HgHo2 (Pnma, #62); r2SCAN, from the optical spectrum; plasma energy of the free electrons: 1.56 eV
Y2ZrN3 (P-3m1); r2SCAN, from the optical spectrum; plasma energy of the free electrons: 4.71 eV
Bi4HfTi4 (I4/m, #87), wavelength: 555, thickness: 200; PBEsol, from the optical spectrum; plasma energy of the free electrons: 2.32 eV
TaMoSe4 (P-6m2); r2SCAN, from the optical spectrum; plasma energy of the free electrons: 2.04 eV
MgZr3Co8 (R3m); r2SCAN, from the optical spectrum; plasma energy of the free electrons: 2.81 eV
Ba2In3Zn (Cm, #8); r2SCAN+rVV10, from the optical spectrum; plasma energy of the free electrons: 3.03 eV
yttrium nickel borocarbide (I4/mmm, #139); r2SCAN, from the optical spectrum; plasma energy of the free electrons: 4.70 eV [measured: plasma energy = 4.25 eV (by reflectance and electron energy loss)]
α′-CoFe; r2SCAN+rVV10, from the optical spectrum; plasma energy of the free electrons: 7.15 eV
Ga16Pd3Y4 (P4/mmm, #123); r2SCAN, from the optical spectrum; plasma energy of the free electrons: 3.69 eV
B2MnNb2 (P4/mbm, #127); r2SCAN, from the optical spectrum; plasma energy of the free electrons: 2.68 eV
Al8Fe3 (C2/c, #15); r2SCAN, from the optical spectrum; plasma energy of the free electrons: 1.55 eV
Cu3Te4Ti (P-43m, #215), wavelength: 633, thickness: 10; PBEsol, from the optical spectrum; plasma energy of the free electrons: 2.46 eV
Hf2NTi (Immm, #71); r2SCAN, from the optical spectrum; plasma energy of the free electrons: 3.68 eV
Nb3P (P42/n, #86); r2SCAN, from the optical spectrum; plasma energy of the free electrons: 2.01 eV
BaZr4S8 (R-3m); r2SCAN, from the optical spectrum; plasma energy of the free electrons: 2.62 eV
Co7Fe (Fm-3m, #225); r2SCAN, from the optical spectrum; plasma energy of the free electrons: 7.07 eV
Nb5W4 (I4/mmm); r2SCAN, from the optical spectrum; plasma energy of the free electrons: 6.59 eV
IrZr2 (I4/mcm, #140); r2SCAN, from the optical spectrum; plasma energy of the free electrons: 3.40 eV
CNTa4 (C2/m, #12), wavelength: 633, thickness: 10; r2SCAN, from the optical spectrum; plasma energy of the free electrons: 5.58 eV
HgNi2Tb6 (Immm, #71); r2SCAN, from the optical spectrum; plasma energy of the free electrons: 1.92 eV
AcHf2N3 (P-3m1, #164); r2SCAN, from the optical spectrum; plasma energy of the free electrons: 4.83 eV
HfRe2Ta (Fm-3m, #225); r2SCAN, from the optical spectrum; plasma energy of the free electrons: 6.72 eV
Ag3InZn (P213, #198); r2SCAN, from the optical spectrum; plasma energy of the free electrons: 3.82 eV
Ni5Si (Cmmm, #65); r2SCAN, from the optical spectrum; plasma energy of the free electrons: 4.72 eV